First-principles data

Measurements on Bi2Mo3O12 (P21/c) find a band gap of 2.88 eV.
Task: estimate the G₀W₀@r2SCAN result for dibismuth trimolybdenum dodecaoxide in P2_1/c, No. 14 (r2SCAN-optimized structure).
Answer: calculated smallest direct gap 4.21 eV

Experimentally, Li2PbGeS4 (I-42m) has an optical gap of 2.41 eV (reported as an indirect gap, at an unstated temperature).
Q: What does QSGW give for Li2PbGeS4 in I-42m, No. 121 (r2SCAN-optimized structure)?
A: The calculated band gap Eg is 4.14 eV.

As measured, Cr5B3 (I4/mcm) has a volume of 9.18 Å³/atom (diffraction).
Task: estimate the RPBE result for Cr5B3 in I4/mcm, No. 140.
Answer: V/N 9.3 Å³/atom

Q: What does PET-OMATPES (a learned potential that was trained on r2SCAN), at its own relaxed structure and not DFT's give for Pd2ZrGa in Fm-3m, No. 225?
A: The V/N is 16.5 Å³/atom.

Experiment gives Bi2I4O13 (P212121) a volume of 15.62 Å³/atom (163 K, diffraction).
Q: What does revPBE+D3 give for Bi2I4O13 in P2_12_12_1, No. 19?
A: The V/N is 16.0 Å³/atom.

As measured, Co2TiAl (Fm-3m) has a formation enthalpy of -220 kJ/mol (powder, 298 K, high-temperature direct synthesis calorimetry).
Task: estimate the optB88-vdW result for Heusler Co2TiAl.
Answer: formation energy -0.64 eV atom⁻¹

Experiment gives PbCuAsS3 (Pmn21) a volume of 22.44 Å³/atom (diffraction).
Task: estimate the MS2 result for seligmannite (PbCuAsS3).
Answer: V/N 22.4 Å³/atom

Experiment gives MgS (Fm-3m) a zone-centre TO phonon of 237 cm⁻¹ (NaCl type).
Q: What does r2SCAN+D4 give for rock-salt magnesium sulfide in Fm-3m, No. 225?
A: The zone-center TO phonon frequency is 244 cm⁻¹.

Q: What does PBE give for Zr2Co in I4/mcm, No. 140?
A: The magnetic moment per atom is 0.00 μ_B/atom.

Task: estimate the LDA result for KInSe2 in C2/c.
Answer: lattice parameter a 11.253 angstrom, unit-cell parameter b 11.254 angstrom, unit-cell parameter c 15.286 angstrom and lattice angle β 100.26 degrees

Q: What does rVV10 give for B33 ZrPd?
A: The V/N is 19.6 Å³/atom.

Task: estimate the revPBE+D3 result for yttrium aluminum garnet (YAG) (remark: the highest of several).
Answer: long-wavelength LO phonon frequency ωLO 840 cm⁻¹

Experimentally, Ni2ZrSn (Fm-3m) has a = 6.276 Å (diffraction).
Q: What does r2SCAN+rVV10 give for Ni2ZrSn in Fm-3m, No. 225?
A: The lattice parameter a is 6.243 angstrom.

Experiment gives OsAs2 (Pnnm) an optical gap of 0.9 eV (at 300 K, by optical reflection, on a polycrystal).
Task: estimate the HSEsol result for omeiite (OsAs2) in Pnnm, No. 58.
Answer: calculated band gap Eg 1.28 eV

Task: estimate the r2SCAN+rVV10 result for Ti2Ag in I4/mmm.
Answer: E_coh 4.38 eV atom⁻¹

Q: What does RPBE give for Ti2AlC MAX phase in P63/mmc?
A: The V/N is 14.3 Å³/atom.

Experimentally, VN (Fm-3m) has a volume of 8.79 Å³/atom (diffraction).
Task: estimate the RPBE result for cubic vanadium nitride.
Answer: V/N 8.9 Å³/atom

As measured, MgF2 (P42/mnm) has an optical gap of 11.8 eV (single crystal).
Q: What does r2SCANh give for rutile magnesium fluoride in P4_2/mnm, No. 136 (r2SCAN-optimized structure)?
A: The calculated smallest direct gap is 9.16 eV.

In the lab, GaSb (F-43m) shows a cohesive energy of 580 kJ/mol, or 3.01 eV per atom (zinc blende).
Q: What does r2SCAN+rVV10 give for zinc-blende gallium antimonide in F-43m, No. 216?
A: The E_coh is 3.12 eV atom⁻¹.

When AuCl3 (P21/c) is measured, a = 6.57, b = 11.04, c = 6.44 Å (X-ray cell quoted from Acta Cryst. 11, on the paper's own axes).
Q: What does rVV10 give for AuCl3 in P21/c?
A: The lattice parameter a is 6.394 angstrom, the unit-cell parameter b is 10.992 angstrom, the unit-cell parameter c is 6.476 angstrom and the lattice angle β is 114.27 degrees.

In the lab, Cu2ZnGeSe4 (I-42m) shows a = 5.62, c = 11.06 Å (stannite).
Task: estimate the PBEsol result for stannite Cu2ZnGeSe4 in I-42m.
Answer: lattice parameter a 5.558 angstrom and unit-cell parameter c 11.081 angstrom

Q: What does HSEsol give for cubic titanium tetrabromide?
A: The calculated band gap Eg is 4.02 eV.

In the lab, Mg2Si (Fm-3m) shows a C44 of 46.4 GPa.
Task: estimate the RPBE result for Mg2Si in Fm-3m.
Answer: second-order elastic constant C33 113 GPa, second-order elastic constant C44 43.0 GPa and second-order elastic constant C66 43.0 GPa

Q: What does HSE06 give for orthorhombic YFeO3 in Pnma (on the r2SCAN structure) (remark: on the structure from r²SCAN)?
A: The optical permittivity ε_opt is 4.96.

As measured, CsCdInTe3 (C2/c) has a band gap of 1.78 eV (direct).
Task: estimate the HSE06+D3 result for CsCdInTe3 in C2/c, No. 15 (remark: it relaxed far from the starting structure).
Answer: calculated band gap Eg 2.17 eV

Experiment gives Ga2Se3 (Cc) a volume of 24.56 Å³/atom (diffraction).
Q: What does optB86b-vdW give for beta-gallium(III) selenide?
A: The V/N is 25.0 Å³/atom.

Task: estimate the vdW-DF3-opt2 result for GdIn3 in Pm-3m, No. 221.
Answer: formation energy -0.47 eV atom⁻¹

Experiment gives Bi4Ge3O12 (I-43d) a band gap of 4.1 eV (eulytite, 298 K, approximate value).
Q: What does CAM-B3LYP give for bismuth germanate in I-43d, No. 220 (r2SCAN-optimized structure)?
A: The calculated smallest direct gap is 7.96 eV.

Experimentally, BiTaO4 (Pnna) has a volume of 13.72 Å³/atom (diffraction).
Task: estimate the HSE06 result for orthorhombic bismuth tantalate.
Answer: V/N 13.9 Å³/atom

Task: estimate the r2SCAN result for cesium triborate in P2_12_12_1, No. 19.
Answer: E_coh 6.27 eV atom⁻¹

Experiment gives Os (P63/mmc) a C33 of 819.9 GPa (single crystal, 300 K), a C44 of 270 GPa (single crystal) and a C66 of 268 GPa (single crystal).
Task: estimate the PBE result for hexagonal close-packed osmium.
Answer: second-order elastic constant C33 823 GPa, second-order elastic constant C44 256 GPa and second-order elastic constant C66 256 GPa

Experiment gives Ba2NiWO6 (Fm-3m) a band gap of 3.2 eV (powder, UV-visible diffuse reflectance).
Q: What does vdW-DF2 give for double perovskite barium nickel tungstate?
A: The calculated smallest direct gap is 1.70 eV.